DFT results

| Crystal | Symmetry | System | Theory | Computed bandgap energy [eV] | experiment |
|---|---|---|---|---|---|
| Ba2TiVS6 | P-3m1 | +1.5% uniaxial strain along [11-20] | SCAN | 0.00 | - |
| GaAlO<sub>3</sub> | R32 | (0001)-plane biaxial strain: +1.5%, cell clamped out of plane | HSE06@PBE | 5.43 | GaAlO3 (alloy, R-3c): band gap = 6.45 eV (film, XPS energy-loss onset) |
| ScSi2NbO8 | I-4m2 | - | HSEsol | 4.46 | - |
| B1 sodium chloride | - | - | GW (G0W0@LDA) | 8.00 | band gap = 8.6 eV (298 K) |